Calculated properties

When NbSe2 (P63/mmc) is measured, the plasma energy is 2.71 eV (in the basal plane, conductivity sum rule to 8), the plasma energy is 2.71 eV (in the basal plane, from the integrated optical conductivity, on a single crystal) and the plasma energy is 1.21 eV (along c, conductivity sum rule to 8). Within DFT (PBEsol), hexagonal NbSe2 (P6_3/mmc, hexagonal) is found to have a density of states within about 0.2 eV of the Fermi level of 0.577 states/eV per atom, a Drude plasma energy (mean over directions) of 3.959 eV, a Drude plasma energy (in the basal plane) of 4.561 eV, a Drude plasma energy (along c) of 2.328 eV, a resistivity times mean free path, ρλ (mean over directions) of 15.77 10⁻¹⁶ Ω m² and a resistivity times mean free path, ρλ (in the basal plane) of 12.44 10⁻¹⁶ Ω m².

Within DD-RSH-CAM, LiMgAuSe2 (Pccm) is found to have a calculated smallest direct gap of 3.979 eV.

Within AM05, trigonal Ag2FrRbTe2 (P-3m1, trigonal) is found to have a bulk modulus of 24 GPa.

Within PET-MAD-S 1.6 (machine-learned potential), Y2Zn6Mg (P-3m1) is found to have a volume of 18.7 Å³ per atom.

Within r2SCAN+D4, monoclinic Bi2GaInS2 (Cm, monoclinic) (+2.25% [001]/[010] shear strain) is found to have a calculated smallest direct gap of 0.648 eV.

orthorhombic Al9HfNbTa (Fmm2, orthorhombic) was studied in MACE-MPA-0 (machine-learned potential), where its shear modulus (Hill average) equals 106.3 GPa, its Young's modulus (Hill average) equals 256.3 GPa, its Poisson's ratio (Hill average) equals 0.206, its longitudinal speed of sound in a polycrystal equals 6.863 km/s, its transverse speed of sound in a polycrystal equals 4.177 km/s and its elastic Debye temperature equals 547.5 K.

tetragonal CuGe2PdSr (I-4m2, tetragonal) (under an applied pressure of 16 GPa) was studied in DFT (PBEsol), where its density of states within about 0.2 eV of the Fermi level equals 0.448 states/eV per atom.

Within SOGGA11, trigonal Cd3HgSTe3 (P3m1, trigonal) (remark: doubtful) is found to have a mean electronic relative permittivity of 7.311 and a long-wavelength refractive index (mean over directions) of 2.704.

Within DFT (r2SCAN), Rb2PoBr6 (I4/m) (remark: without LO-TO splitting) is found to have a highest zone-center phonon frequency of 174 cm⁻¹.

LaIrGa3 (I4mm) was studied in MACE-MPA-0 (machine-learned potential), where its elastic constant C44 equals 32.81 GPa, its Poisson's ratio (Hill average) equals 0.342, its longitudinal speed of sound in a polycrystal equals 3.540 km/s, its transverse speed of sound in a polycrystal equals 1.735 km/s and its elastic Debye temperature equals 212.2 K.

Within DFT (r2SCAN), monoclinic CuGaSSe (Cc, monoclinic) is found to have a hole mass (harmonic mean over directions) of 0.345 m_e, a highest zone-centre vibration of the computed cell of 339.7 cm⁻¹ and an energy of mixing from CuGaSe2 and CuGaS2 in the I-42d structure of 4.922 meV/atom.

orthorhombic AlGaTaTi (Pmmm, orthorhombic) was studied in DFT (r2SCAN), where its formation energy equals -0.37 eV per atom.

tetragonal Al2N3Sc (I-4m2, tetragonal) (uniaxial [001] strain of -1%) was studied in WC, where its volume equals 11.7 Å³ per atom.

monoclinic BiS3Sc (P2_1/m, monoclinic) was studied in WC, where its formation energy equals -1.16 eV per atom.

In the lab, Mg2O4Ti (cubic, Fd-3m) shows a refractive index of 1.959 (at 589 nm). monoclinic Mg2O4Ti (C2/m, monoclinic) was studied in N12, where its mean electronic relative permittivity equals 4.100 and its long-wavelength refractive index (mean over directions) equals 2.025.

Within DFT (PBEsol), orthorhombic Al3Ni2Pt (Cmmm, orthorhombic) (lattice fixed to that of Ni2CuAl3) is found to have a density of states within about 0.2 eV of the Fermi level of 0.355 states/eV per atom.